Simulation summary

| formula | space group | theory | remark | result | experimental value |
|---|---|---|---|---|---|
| Hg$_2$AuSbF$_6$ | R$\bar{3}$, no. 148 | r2SCAN+rVV10 | - | density 9.07 g/cm³; energy above competing phases 39 meV/atom; cohesive energy 3.14 eV/atom; states at Fermi level 0.07 per eV per atom | - |
| K$_2$NbOBr$_5$ | Imm2, no. 44 | optB86b-vdW | - | calculated least direct gap 0.82 eV | - |
| antifluorite Ca$_2$Si | - | a calculation of effective masses (r2SCAN on HSE06's structure, without spin-orbit coupling) | - | hole mass in the lightest direction 2.21 mₑ; hole mass in the heaviest direction 2.21 mₑ; holes' distance to the next band at their edge 0.89 eV; electrons' least distance to the next band, among the states near their edge 1.33 eV; holes' least distance to the next band, among the states near their edge 0.00 eV; distance from the electrons' edge to the other spin's 0.00 eV | - |
| AcScO$_3$ | R$\bar{3}$c, no. 167 | HSE06 | - | calculated band gap 5.74 eV | - |
| Cs$_2$SiF$_6$ | Fm$\bar{3}$m, no. 225 | r²SCAN | without LO-TO splitting | top optical phonon 718 cm-1 | highest zone-centre phonon 723 cm⁻¹ (powder, infrared absorption in Nujol mull) |
| Ca$_2$Mn$_4$As$_3$P | P4mm, no. 99 | r2SCAN+rVV10 | - | net moment 0.00 μB/atom | - |
| Na$_3$Pd$_4$P | P4/mmm, no. 123 | r²SCAN | - | energy of formation -0.21 eV/atom | - |
| MgZn2-type KPb$_2$ | - | linear response in PBEsol | - | electron-phonon coupling λ 0.63 | - |
| Zn$_2$PCl | Pmc2$_1$, no. 26 | DD-r2SCANH with spin-orbit coupling | - | excess of the least direct gap over the band gap by DD-r2SCANH 0.17 eV | - |
| KBa$_2$Cu$_3$P$_3$ | P$\bar{6}$m2, no. 187 | PBEsol | - | density 4.92 g/cm³; states at Fermi level 0.22 per eV per atom | - |
| Na2CdSiS4 | I-4 | a fit to the RPA's screening (on r2SCAN's bands) | - | inverse range of the screening 1.18 Å⁻¹ | - |
| YNiF$_7$ | P312, no. 149 | r2SCAN+U | - | calculated band gap 2.25 eV | - |
| PtSiS | P213 | r²SCAN | - | volume 16.3 Å³/atom | - |
| Na$_2$Be$_4$O$_5$ | Cm, no. 8 | r²SCAN | - | density 2.49 g/cm³; energy above competing phases 68 meV/atom; cohesive energy 5.37 eV/atom | - |
| CsRbC$_2$ | Pnma, no. 62 | r²SCAN | - | volume 29.2 Å³/atom | - |
| Th$_2$PON | I$\bar{4}$m2, no. 119 | HSE06 | - | net moment 0.00 μB/atom | - |